Calculations on aluminium tantalate in Pbcn (+1.6% equibiaxial strain in (010)) with DFT-HSE06 yield a computed VBM–CBM gap of 4.89 eV.

Calculations on Sr2PbSnO6 in I4/m with DFT (LDA) yield an electron effective mass of 0.23 mₑ.

Calculations on RhCu3 in Cmme (4 GPa) with DFT-PBEsol yield a computed VBM–CBM gap of 0.00 eV.

Calculations on ZrSi2O6 in C222 (in the GeSi2O6 lattice) with DFT-PBE yield an electron effective mass of 0.77 mₑ.

Calculations on HgSnS2 in P4/mmm with DFT (LDA) yield a cell volume per atom of 21.1 Å^3/atom.

With WC, we obtain for ordered Zr0.5Ti0.5N in P4/mmm (remark: doubtful: it includes the strain energy of another functional's geometry) a total-energy difference E − E_C2/m of 15.96 meV per atom.

With DFT-PBEsol, we obtain for BC8 tin a cell volume per atom of 31.4 Å^3/atom. In experiments on Sn (I41/amd), the volume is 27.05 Å³/atom (diffraction).

Calculations on ordered Ba0.5Ca0.5RuO3 in Imm2 (in the BaSrRu2O6 lattice) with HSEsol yield a net spin moment of 0.40 μB per atom.

Calculations on Sr2FeTaO6 in P4/mmm with DFT-PBEsol yield a ρ of 6.849 g/cm3, an average distance from each atom to its closest neighbor of 2.094 Å, a lattice parameter along the a axis of 3.927 Å, a lattice parameter c of 7.986 Å and an average distance from the Fe site to its 5 nearest neighbors of 1.978 Å.

Calculations on TiCrI6 in R3 with rVV10 yield a lattice parameter along the a axis of 6.997 Å, a lattice parameter c of 19.75 Å, a ρ of 5.125 g/cm3 and an average distance from each atom to its closest neighbor of 2.781 Å.

With DFT-PBEsol, we obtain for In3AsSb2 in P3m1 an enthalpy of formation of -0.10 eV per atom.

With DFT-PBE, we obtain for HfTi2Si3 in Cmmm a density of states within about 0.2 eV of the Fermi energy of 0.518 states/eV per atom.